Computed values

With r2SCAN+D3, we obtain for neodymium dititanate (Nd2Ti2O7) (P21) an average volume per atom of 12 A^3/atom. In the lab, it shows a volume of 12.25 Å³/atom (diffraction).

With LDA, we obtain for C14 HfAl2 (P63/mmc) a formation energy from the elements of -0.5 eV/atom.

Calculations on hexagonal copper(II) selenide with r²SCAN yield an a-axis length of 3.985 Å and a cell length c of 17.352 Å. Measurements on CuSe (P63/mmc) find a = 3.94, c = 17.26 Å (hexagonal).

With HSEsol, we obtain for Aurivillius-phase strontium bismuth niobate (Cmc21) an a-axis length of 24.762 Å, a b lattice parameter of 5.509 Å and a cell length c of 5.526 Å. Measurements on SrBi2Nb2O9 (Cmc21) find a = 25, b = 5.506, c = 5.506 Å (diffraction, on the paper's own axes).

With optB86b-vdW, we obtain for TiS3 (P21/m) (remark: without LO-TO splitting) a highest phonon wavenumber at q = 0 (without LO–TO splitting) of 533 1/cm. When it is measured, the highest zone-centre phonon is 559 cm⁻¹ (298 K, Ag mode, Raman).

Calculations on LaOBr (P4/nmm) with LDA yield a formation energy from the elements of -3.2 eV/atom.

With BLYP, we obtain for monoclinic gallium(III) selenide an a-axis length of 6.989 Å, a b lattice parameter of 12.362 Å, a cell length c of 6.928 Å and a crystallographic angle β of 108.44 degrees. Experimentally, it has a = 6.66 Å (diffraction structure determination, on the paper's own axes).

Calculations on rocksalt hafnium carbide with PBE0 yield a C33 of 536 GPa, a C44 of 198 GPa and a C66 of 198 GPa. In experiments on HfC (Fm-3m), the C44 is 180 GPa (B1 NaCl, 298 K).

Calculations on barium copper sulfur fluoride (BaCuSF) (P4/nmm) with r²SCAN yield an average volume per atom of 19 A^3/atom.

With BEEF-vdW, we obtain for In3La (Pm-3m) an a-axis length of 4.831 Å. As measured, it has a = 4.732 Å.

With HSE06+D3, we obtain for lanthanum nickel carbide (LaNiC2) (Amm2) a Debye characteristic temperature of 517 K. In the lab, it shows a Debye temperature of 445 K (orthorhombic Amm2, calorimetric, low-temperature specific heat).

With mTASK, we obtain for Ce2O3 (P-3m1) (on the r2SCAN+U structure) a theoretical Eg of 0.9 eV. Experiment gives it a band gap of 2.4 eV (optical measurement).